formula  symmetry  case  functional  remark  result  measured
Ac<sub>2</sub>SnZn  #225  -0.5% (001) biaxial strain  r2SCAN  -  volume 32.3 Å³/atom  -
NbS<sub>8</sub>W<sub>3</sub>  #187  -  GFN1-xTB (tight binding)  -  density of states within about 0.4 eV of the Fermi level 0.263 states/eV per atom; shear modulus (Hill average) 27.70 GPa; Young's modulus (Hill average) 72.07 GPa; elastic constant C11 179.9 GPa; elastic constant C12 41.00 GPa; elastic constant C13 14.64 GPa  -
Li<sub>4</sub>Nb<sub>3</sub>O<sub>16</sub>V<sub>5</sub>  #8  -  r2SCAN  -  net magnetic moment 0.08 μB/atom  -
ordered Ba<sub>0.5</sub>Sr<sub>0.5</sub>TiO<sub>3</sub>  #38  +1.5% (001) biaxial strain  PBE  -  lattice constant a 4.015 Å; lattice constant b 8.034 Å; lattice constant c 8.063 Å; density 5.321 g/cm³; mean distance to the nearest neighbour 2.097 Å; shortest distance from Ba to its first shell of neighbours 2.802 Å  -
TiSiCSn  Pmm2  -  PET-OMat-S (machine-learned potential)  -  lowest optical phonon at the zone centre (negative if imaginary) 30.64 cm⁻¹  -
BrCrMgP  #25  -  revPBE  -  net magnetic moment 1.00 μB/atom  -
Al<sub>2</sub>BN<sub>3</sub>  -  nanosheet, +2% in-plane biaxial strain  PBE  without LO-TO splitting  highest zone-center phonon frequency 1024 cm-1  -
1T-Se<sub>2</sub>Sn  #164  at 2 GPa  LDA  -  volume 23.3 Å³/atom  Se2Sn (P-3m1) at ambient pressure: volume = 25.74 Å³/atom (diffraction)
Sb2Se3  Pnma  -0.75% biaxial strain in the (100) plane  PET-OMat-S+D3(BJ) (machine-learned potential)  -  volume 26.2 Å³/atom  unstrained Sb2Se3 (Pnma): volume = 27.09 Å³/atom (diffraction)
B2 TiRu  Pm-3m  -  r2SCAN+rVV10  -  volume 14.4 Å³/atom  volume = 14.47 Å³/atom (diffraction)
AgInS<sub>2</sub>  #25  -  PBE  doubtful: it includes the strain energy of another functional's geometry  energy relative to the I-42d order 9.921 meV/atom  -
ordered In<sub>0.5</sub>Ga<sub>0.25</sub>Al<sub>0.25</sub>N  #8  -  PBE  -  lowest optical phonon at the zone centre (negative if imaginary) 104.7 cm⁻¹  -
alpha-CoNaO<sub>2</sub>  -  +2% [1-100] uniaxial strain  WC  -  theoretical smallest direct gap 0.807 eV  -
ordered Sn<sub>0.5</sub>Si<sub>0.5</sub>O<sub>2</sub>  #4  -1% (010) biaxial strain  PET-MAD-S 1.6 (machine-learned potential)  -  volume 14.3 Å³/atom  -
SnSi4C5  I-4m2  +5.4% shear strain between [100] and [001]  PBE  -  energy relative to the unstrained cell 19.78 meV/atom; shear stress 10.16 GPa  -
ordered Sn<sub>0.25</sub>Ge<sub>0.25</sub>Si<sub>0.5</sub>O<sub>2</sub>  #65  -  LAK  -  theoretical band gap 3.65 eV  -